[LAK] ZrSb2 (No. 140): cell volume per atom = 25.6 Å3/atom; vs observed: ZrSb2 (Pnnm): volume 24.13 Å³/atom (diffraction)
[HSE] Ac2CdO4 (No. 139) (remark: without LO-TO splitting): maximum zone-center phonon frequency (no LO-TO splitting) = 656 cm⁻¹
[r2SCANh] rock salt NaBr, +1.12% [110]/[001] shear strain: computed direct gap Eg,dir = 5.661 eV, strain-induced change in total energy = 0.117 meV atom⁻¹, shear stress τ = 0.123 GPa; vs observed: unstrained NaBr (NaCl structure, Fm-3m): band gap 7.5 eV (approximate value)
[r²SCAN] perovskite FeSrO3, +3% [001] uniaxial strain: electronic density of states near the Fermi level (within about 0.2 eV) = 0.157 states/eV per atom, spin polarization P close to the Fermi level = 21.62 %, maximum site-projected spin moment = 3.309 μB, strain-induced change in total energy = 5.417 meV atom⁻¹, uniaxial stress (tension positive) = 5.347 GPa; vs observed: unstrained FeSrO3 (perovskite, Pm-3m): ordered moment 2.7 μB (for Fe, 77 K, helical spin structure)
[GGA-PBEsol] PbSnCd2Ge2P2As2 (No. 1), -0.8% isotropic strain within the (100) plane (remark: without LO-TO splitting): maximum zone-center phonon frequency (no LO-TO splitting) = 315 cm⁻¹
[RPA@r2SCAN] Cu2Ge (No. 225): ΔHf = 0.17 eV/atom
[r²SCAN] Ga4BP4Sb (No. 160), P = 6 GPa: relative volume variation = -6.210 %
[r2SCAN+rVV10] Pb2Te3 (No. 166): electronic density of states near the Fermi level (within about 0.2 eV) = 0.771 states/eV per atom
[MACE-MPA-0+D3(BJ) (machine-learned potential)] NaLiH6PtO6 (No. 143): bulk modulus B = 44 GPa
[r²SCAN] NiSi2 (Fm-3m), +3% uniaxial strain along [110], other dimensions held (remark: without LO-TO splitting): maximum zone-center phonon frequency (no LO-TO splitting) = 326 cm⁻¹
[r²SCAN] Co2Ca2BSi (No. 12): electronic density of states near the Fermi level (within about 0.4 eV) = 0.527 states/eV per atom, highest Gamma-point phonon wavenumber of the calculated cell = 830.6 cm⁻¹
[HSE] CdPb4Se5 (No. 87): mass per unit volume = 7.868 g/cc, average nearest-neighbor distance = 2.922 Å, unit-cell parameter a = 9.592 Å, c lattice constant = 6.129 Å, avg. NN distance at the Se site (6 neighbors) = 3.046 Å
[GFN1-xTB (tight binding)] Ru, +2% [1-100] uniaxial strain (remark: without LO-TO splitting): maximum zone-center phonon frequency (no LO-TO splitting) = 197 cm⁻¹
[vdW-DF-cx] TaPtSe3Te (Cm): ΔHf = -0.43 eV/atom
[HSE] NiK2Se2 (No. 71): cell volume per atom = 25.9 Å3/atom
[HSE] AlBN2 (Pmc21), +1% biaxial strain in the (001) plane: computed bandgap = 5.41 eV